Calculated properties

TiSr3GeO7 (No. 107) by rigid-ion Morse (force field) → volume per atom 12.7 Å3/atom
Bi2Na2O2SSe (No. 35), atomic ordering with Cmm2 symmetry by PBEsol (remark: doubtful: it relaxed to a cell whose proportions differ from the given one's by over 8%) → conduction-band effective mass 0.24 m_e
Al3Ti5 (No. 65) by r2SCAN → a-axis lattice constant 7.825 angstrom, lattice parameter b 8.304 angstrom, c lattice constant 4.021 angstrom, ρ 4.071 g/cc, nearest-neighbor distance averaged over all atoms 2.789 angstrom
AlAg2SbSe4 (No. 67) by PET-MAD-S 1.6 (machine-learned potential) (remark: without LO-TO splitting) → highest phonon wavenumber at q = 0 (without LO–TO splitting) 345 cm^-1
Al4Sb3Se (No. 65) by AM05 → calculated band gap 0.00 eV
Zn3NaKO4 (No. 8) by LDA (VWN) → calculated lowest direct bandgap 1.133 eV
C14H24Si2 (No. 12), under an applied pressure of 1.5 GPa by HSE06+D3 → volume per atom 8.8 Å3/atom; vs observed: C14H24Si2 (C2/m) at ambient pressure: volume = 10.27 Å³/atom (173 K, diffraction)
Cu5Ir (No. 155) by r2SCAN → calculated band gap 0.00 eV
NbTiVS6 (No. 146) by rev-vdW-DF2 → ρ 3.890 g/cc, nearest-neighbor distance averaged over all atoms 2.395 angstrom, a-axis lattice constant 5.743 angstrom, c lattice constant 17.22 angstrom, ⟨d⟩ from the Ti site to its 6 NNs 2.418 angstrom
GaHg2AgSe2S2 (No. 1) by HSE06 → calculated band gap 0.92 eV
InSr2 (No. 189) by r2SCAN (remark: doubtful) → DOS near E_F (about ±0.2 eV) 0.789 states/eV per atom
LiRhSi2 (P21/m), on the lattice of MgRhSi2 by PBEsol → calculated band gap 0.00 eV
NaSbSe2 (No. 15) by r2SCAN (remark: doubtful: it includes the strain energy of another functional's geometry) → formation energy -0.74 eV atom⁻¹
AgMn2Hf3 (No. 123) by LDA → B_0 161 GPa
Al2Ga3In2Sb7 (No. 160) by PET-OMat-S (machine-learned potential) → formation energy -0.12 eV atom⁻¹
IrNiCu9Al (P3m1) by PBEsol → formation energy 0.02 eV atom⁻¹